formula, space group, case, measured, method, remark, result
ZrAgCd2, No. 123, -, -, vdW-DF-cx, -, density of states within about 0.2 eV of the Fermi level 1.015 states/eV per atom; mean Fermi velocity 3.588 10⁵ m/s
KTaO3, Pm-3m, started as Pm-3m, "formation enthalpy = -1408 kJ/mol (perovskite, powder, calorimetry)", RPA@r2SCAN, doubtful: it includes the strain energy of another functional's geometry, formation energy -2.9 eV per atom
BaN6, Fddd, -, -, r2SCAN+D3(BJ), -, volume 17 Å³ per atom
BaCdPb, No. 194, -, -, WC, doubtful: it relaxed to a cell whose proportions differ from the given one's by over 8%, formation energy -0.5 eV per atom
Mg6IrAg2, No. 164, cell parameters taken from Mg6IrRh2, -, DFT-HSE06, -, computed band gap 0.0 eV
ordered Ga0.875Al0.125S, No. 156, -, -, evGW@r2SCAN, -, computed band gap 2.6 eV
ZrTiZn, P4/nmm, on the lattice of ZrTiCu, -, WC, -, density of states within about 0.2 eV of the Fermi level 1.112 states/eV per atom
AuSn2, No. 58, "+4.5% (010) biaxial strain, out-of-plane dimension fixed", -, LDA (VWN), -, density of states within about 0.2 eV of the Fermi level 0.503 states/eV per atom
ordered Sn0.1Si0.3Ge0.6, No. 8, strained +1.12% in shear between [010] and [100], -, DFT-r2SCAN, -, energy relative to the unstrained cell 0.387 meV/atom; shear stress 0.482 GPa
AuInSSe, No. 24, -, -, DFT-r2SCAN, doubtful: this method may have relaxed the cell to another structure than the given one; without LO-TO splitting, highest zone-center phonon 333 cm⁻¹
MgV2Te4, No. 12, -, -, SOGGA, -, magnetic moment 0.6 μB per atom
MgWRh2, No. 123, ε_biax = +3% in the (100) plane, -, DFT-r2SCAN, without LO-TO splitting, highest zone-center phonon 250 cm⁻¹
Ir2Cu2Ni, C2/m, -, -, HSE03, -, volume 13 Å³ per atom
In2AlP3, No. 164, ε_biax = -3% in the (0001) plane, -, CHGNet 0.3.0 (machine-learned potential), -, volume 19 Å³ per atom
CdBr3, No. 5, -, -, DFT-PBEsol, -, formation energy -0.8 eV per atom
SrRuZnH6, R3m, on the lattice of SrRuCdH6, -, DFT-PBEsol, without LO-TO splitting, highest zone-center phonon 1869 cm⁻¹